Crystal, Symmetry, Case, measured, Method, Remark, Result
willemite-II Si3N4, -, "Si-site In (InSi), 1 in 12", undoped Si3N4 (amorphous): band gap = 5.0 eV (approximate value), DFT-LDA, -, calculated widest gap near the Fermi level 3.602 eV; calculated gap between filled and empty levels 0.000 eV
Al2SeS, No. 187, -, -, PBE+D3(BJ), -, calculated widest gap near the Fermi level 1.282 eV; calculated gap between filled and empty levels 1.282 eV
BiSbSeTe2, -, "neutral Te monovacancy (VTe) (next to 1 Bi and 2 Sb) in a sheet, 20-atom cell", -, PBE0@PBE, -, calculated widest gap near the Fermi level 1.168 eV; calculated gap between filled and empty levels 1.168 eV
VZrF6, No. 139, -, -, HSE06 hybrid DFT, -, calculated widest gap near the Fermi level 3.183 eV; calculated gap between filled and empty levels 3.183 eV; largest spin moment on one atom 2.253 μB
alpha-Sr3P2O8, -, "neutral Sr monovacancy (VSr) (6-fold site), 52-atom cell", -, HSE06 hybrid DFT, -, calculated widest gap near the Fermi level 6.694 eV; net spin moment of the cell 2 μB; largest spin moment on one atom 0.115 μB
CrNaS2, No. 166, under -3% of biaxial strain in the (0001) plane, -, DFT (PBEsol), -, calculated widest gap near the Fermi level 0.632 eV; calculated gap between filled and empty levels 0.632 eV
Th2SiGeO8, No. 119, "neutral O self-interstitial (O_i), 48-atom cell", -, DFT (PBEsol), -, calculated widest gap near the Fermi level 4.213 eV; calculated gap between filled and empty levels 4.213 eV
AlGa3Mg2O8, No. 44, -, -, r2SCAN meta-GGA, -, calculated widest gap near the Fermi level 4.064 eV; calculated gap between filled and empty levels 4.064 eV
GaIn3Te2Se2, No. 156, -, -, HSE06 hybrid DFT, "doubtful: the step to a band edge, which was taken from another method's bands, may not hold here", calculated widest gap near the Fermi level 0.551 eV; calculated gap between filled and empty levels 0.551 eV
Ag2AlGaS4, I-4, "neutral Al-on-Ga antisite, 32-atom cell", -, B3LYP, -, calculated widest gap near the Fermi level 3.158 eV; calculated gap between filled and empty levels 3.158 eV
Ti2SrBaO6, No. 107, "O-site N (NO) (site 2 of 2), 16.7% N", "Ba0.5Sr0.5TiO3 (alloy, Pm-3m): optical gap = 3.2 eV (film, spin-coated at 8000 rpm on Si(100), annealed 850 C, reflectance Tauc plot)", HSE06 hybrid DFT, doubtful, calculated widest gap near the Fermi level 0.333 eV
ZnMg4O5, No. 166, "Zn-site Ag (AgZn), 1 in 4", -, DFT (PBEsol), -, calculated widest gap near the Fermi level 2.040 eV; calculated gap between filled and empty levels 0.000 eV
Al3GaP2As2, No. 1, "Al-site Cd (CdAl) (next to 1 As and 3 P), 1 in 12", -, DFT (PBEsol), -, calculated widest gap near the Fermi level 1.349 eV; calculated gap between filled and empty levels 0.000 eV
ZrHfO4, No. 7, "neutral Hf antisite on the Zr site (HfZr), 24-atom cell", -, DFT (PBE), -, calculated widest gap near the Fermi level 3.986 eV; calculated gap between filled and empty levels 3.986 eV
ZnGeP2, P-4m2, "Si substituting for P, 1 in 16", "undoped ZnGeP2 (chalcopyrite, I-42d): band gap = 2.2 eV (0 K, direct)", r2SCAN meta-GGA, -, calculated widest gap near the Fermi level 0.357 eV; calculated gap between filled and empty levels 0.000 eV
Al2ZnO4 spinel, -, "neutral Zn monovacancy (VZn), 28-atom cell", -, DFT (PBEsol), -, calculated widest gap near the Fermi level 3.894 eV; calculated gap between filled and empty levels 0.000 eV
AlInCdO4, No. 160, -, -, HSE06@PBE, -, calculated widest gap near the Fermi level 2.390 eV; calculated gap between filled and empty levels 2.390 eV
stishovite (SiO2), -, under +1% of biaxial strain in the (001) plane, "unstrained SiO2 (P42/mnm): optical gap = 8.75 eV (single crystal, 290 K, optical absorption threshold)", PBE+rVV10L, -, calculated widest gap near the Fermi level 4.868 eV; calculated gap between filled and empty levels 4.868 eV
Ga3ScO6, No. 146, -, -, DFT (PBE), -, calculated widest gap near the Fermi level 3.035 eV; calculated gap between filled and empty levels 3.035 eV
ZnCdO2, No. 156, -, -, HSE06 hybrid DFT, -, calculated widest gap near the Fermi level 1.274 eV; calculated gap between filled and empty levels 1.274 eV
Pb2ZrTiO6, Pmm2, "Hf substituting for Zr, 1 in 4", -, DFT (PBE), -, calculated widest gap near the Fermi level 2.396 eV; calculated gap between filled and empty levels 2.396 eV
MgSiO3, No. 12, "Si-site Al (AlSi), 25% Al", "undoped MgSiO3 (enstatite, Pbca): band gap = 8.8 eV (300 K, normal-incidence specular reflectance)", HSEsol, -, calculated widest gap near the Fermi level 4.636 eV; calculated gap between filled and empty levels 1.661 eV; net spin moment of the cell 1 μB; largest spin moment on one atom 0.501 μB
Ga3In2N5, No. 160, -, "Ga3In2N5 (alloy, P63mc): band gap = 2.05 eV (film, optical transmission)", HSE06@PBE, -, calculated widest gap near the Fermi level 1.208 eV; calculated gap between filled and empty levels 1.208 eV
C, -, "substitutional Ge (GeC) in a sheet, 1 in 32", -, HSE06 hybrid DFT, -, calculated widest gap near the Fermi level 0.542 eV; calculated gap between filled and empty levels 0.542 eV
SnSiO4, No. 65, "O-site N (NO) (4-fold site), 3.12% N", -, DFT (PBEsol), -, calculated widest gap near the Fermi level 1.043 eV; calculated gap between filled and empty levels 1.043 eV
Pd3Rb2Se4, No. 70, "Pd-site Au (AuPd) (site 2 of 2), 1 in 12", -, r2SCAN meta-GGA, "doubtful: the cell, or its vacuum, may be too small for this result", calculated widest gap near the Fermi level 0.558 eV; calculated gap between filled and empty levels 0.000 eV
Ga3P2As, No. 156, -, -, DFT (PBEsol), -, calculated widest gap near the Fermi level 1.182 eV; calculated gap between filled and empty levels 1.182 eV
Ta2O5, No. 65, "neutral interstitial H atom (H_i), 28-atom cell", Ta2O5 (phase not stated): band gap = 4.0 eV (n-type), DFT (PBE), -, calculated widest gap near the Fermi level 2.266 eV; calculated gap between filled and empty levels 0.000 eV
NbNa2SbO6, No. 146, "neutral Sb antisite on the Nb site (SbNb), 40-atom cell", -, HSE06@PBE, -, calculated widest gap near the Fermi level 4.462 eV; calculated gap between filled and empty levels 4.462 eV
LiMgN, No. 44, under -2.4% of biaxial strain in the (110) plane, "unstrained LiMgN (alloy, Fm-3m): band gap = 3.2 eV (photoacoustic spectroscopy)", HSEsol, -, calculated widest gap near the Fermi level 3.415 eV; calculated gap between filled and empty levels 3.415 eV
CsTlPb2F6, R3, -, -, DFT (PBE), -, calculated widest gap near the Fermi level 3.542 eV; calculated gap between filled and empty levels 3.542 eV
Ga3PAsSb, No. 44, "Ga-site Al (AlGa) (next to 2 P and 2 Sb), 1 in 15", -, HSE06@PBE, -, calculated widest gap near the Fermi level 1.048 eV; calculated gap between filled and empty levels 1.048 eV